Calculated properties

HSE06 predicts that orthorhombic PdAg<sub>5</sub> (No. 65) (remark: doubtful: it includes the strain energy of another functional's geometry) has a formation enthalpy of -0.07 eV/atom.
PBEsol gives the (010) surface of CsPdBr3 (C2/m) (5.4 Å film) a valence band maximum below the vacuum level of 6.17 eV.
MACE-MPA-0 (machine-learned potential) gives a Pd-for-Cu substitution in hexagonal CaCu<sub>2</sub>Ga<sub>3</sub> (No. 191) (1 in 12) a substitution energy E<sub>sub</sub> of -1.07 eV.
r2SCAN gives a (001)-oriented surface of monoclinic ordered Hf<sub>0.5</sub>Ti<sub>0.5</sub>S<sub>2</sub> (No. 4) (12.2 Å film) an electron affinity (EA) of 4.76 eV.
When NbO2 (I41/a) is measured, the formation enthalpy is -796.2 kJ/mol (298 K). LDA predicts that orthorhombic NbO<sub>2</sub> (No. 62) (remark: doubtful: it includes the strain energy of another functional's geometry) has a formation enthalpy of -2.83 eV/atom.
HSE06 predicts that BaCaSnP2 (Cmc21) has a V/N of 28.4 Å³ per atom.
PET-OMat-S (machine-learned potential) predicts that Co3CuAl2 (P4mm) (remark: without LO-TO splitting) has a highest optical phonon frequency at Γ of 331 1/cm.
v2-sregTM predicts that an Au-for-Mo substitution (11-fold site) in monoclinic Mo<sub>3</sub>Al<sub>8</sub> (No. 12) (1 in 9) has a DOS near E<sub>F</sub> (about ±0.4 eV) of 0.280 states/eV per atom.
SOGGA gives a (100)-oriented surface of tetragonal HfPtPdCu (No. 119) (5.9 Å film) (remark: doubtful: it includes the strain energy of another functional's geometry) a surface energy γ of 2.48 J m-2.
HSE06 gives Cu14ZnSn (Amm2) a DOS near E<sub>F</sub> (about ±0.4 eV) of 0.230 states/eV per atom.
rVV10 gives a 2D form of monoclinic CoFCl (No. 11) (2 layers) (remark: doubtful) a harmonic mean of the directional hole effective masses of 5.764 m_e.
r2SCAN gives the (100) surface of Sc2PdSi2 (P4/mbm) (6.3 Å film) a DOS near E<sub>F</sub> (about ±0.2 eV) of 0.696 states/eV per atom.
optB88-vdW predicts that the neutral Ta self-interstitial in monoclinic TaW<sub>3</sub>S<sub>3</sub>Se<sub>5</sub> (No. 8) (24-atom cell) (remark: doubtful: the cells may differ in a second way, such as a distortion that only some of them made, so their differences needn't come from the stated change) has a DOS near E<sub>F</sub> (about ±0.4 eV) of 0.277 states/eV per atom.
EAM (force field) predicts that Mg5Pt3 (I4/mcm) (remark: doubtful: it relaxed to a cell whose proportions differ from the given one's by over 8%; without LO-TO splitting) has a highest optical phonon frequency at Γ of 618 1/cm.
PBEsol predicts that monoclinic MnFe<sub>7</sub>B<sub>8</sub> (No. 8) has a mean separation ⟨d⟩ between manganese and its 7 closest neighbors of 2.133 Å and a mean separation ⟨d⟩ between iron and its 7 closest neighbors of 2.123 Å.
r2SCAN gives a Ge-for-Sb substitution (site 1 of 3) in orthorhombic Ba<sub>2</sub>AgZn<sub>3</sub>Sb<sub>4</sub> (No. 21) (1 in 12) a substitution energy E<sub>sub</sub> of 0.24 eV.
In the lab, NbAs2 (C2/m) shows a band gap of 0 eV (a metal, no gap). CAM-B3LYP+SOC gives monoclinic NbAs<sub>2</sub> (No. 12) a calculated width of the largest electronic gap close to E<sub>F</sub> of 0.434 eV and a calculated HOMO-LUMO gap of 0.434 eV.
r2SCAN gives a (001)-oriented surface of monoclinic K<sub>2</sub>MoO<sub>2</sub>S<sub>2</sub> (No. 15) (8.2 Å film) an electron affinity (EA) of 3.40 eV.
r2SCAN gives monoclinic AcLaTl<sub>2</sub>Se<sub>4</sub> (No. 10) a bulk modulus of 37 GPa.
r2SCAN gives a neutral Si monovacancy in tetragonal ordered Ge<sub>0.5</sub>Si<sub>0.5</sub>O<sub>2</sub> (No. 113) (24-atom cell) a net μ<sub>spin</sub> per cell of 3.994 μB and a highest spin magnetic moment among all atomic sites of 0.571 μB.
r2SCAN predicts that a (001)-oriented surface of monoclinic Zr<sub>2</sub>NiCu (No. 11) (11.9 Å film) has a surface energy γ of 2.09 J m-2.
PBEsol predicts that trigonal Mg<sub>5</sub>Pd (No. 157) has a DOS near E<sub>F</sub> (about ±0.4 eV) of 0.383 states/eV per atom.
HSE06 gives rhombohedral Ca<sub>4</sub>PdAu<sub>2</sub>Ag (No. 166) a DOS near E<sub>F</sub> (about ±0.2 eV) of 0.533 states/eV per atom.
HSE06 gives a neutral Cs monovacancy in orthorhombic Cs<sub>2</sub>Pd<sub>2</sub>CoS<sub>4</sub> (No. 69) (36-atom cell, from the pure elements) (remark: doubtful: it includes the strain energy of another functional's geometry) an energy of formation of 2.22 eV.
vdW-DF3-opt2 predicts that a (100)-oriented surface of monoclinic Ba<sub>2</sub>ZnAsSb (No. 11) (14.9 Å film) has a valence band maximum below the vacuum level of 3.20 eV.
PBEsol predicts that a (10-11)-oriented surface of rhombohedral V<sub>3</sub>Ru<sub>2</sub>Ga<sub>2</sub> (No. 166) (10.7 Å film) has a DOS near E<sub>F</sub> (about ±0.2 eV) of 0.790 states/eV per atom.
PBEsol predicts that an Au-for-Ti substitution in CsCl-type TiCo (1 in 16) has a substitution energy E<sub>sub</sub> of 0.07 eV.
PBEsol gives a (100)-oriented surface of orthorhombic SrPtAuAl<sub>5</sub> (No. 44) (10.3 Å film) a DOS near E<sub>F</sub> (about ±0.2 eV) of 0.427 states/eV per atom.
LDA gives a neutral Ir monovacancy in tetragonal TaMoIr<sub>2</sub> (No. 123) (32-atom cell, from the pure elements) (remark: doubtful: it includes the strain energy of another functional's geometry) an energy of formation of 3.99 eV.
PBEsol gives ScHfRhCo (F-43m) a Debye temperature (elastic) of 283.3 K.
HSE06 predicts that a neutral In-on-Pd antisite in PdIn2 (I4/mcm) (24-atom cell) has a DOS near E<sub>F</sub> (about ±0.4 eV) of 0.353 states/eV per atom.
HSE06 predicts that a Li-for-Ag substitution (next to 2 Ag and 10 Pt) in orthorhombic Pt<sub>5</sub>Ag<sub>3</sub> (No. 65) (8.33% Li) has a DOS near E<sub>F</sub> (about ±0.4 eV) of 0.576 states/eV per atom.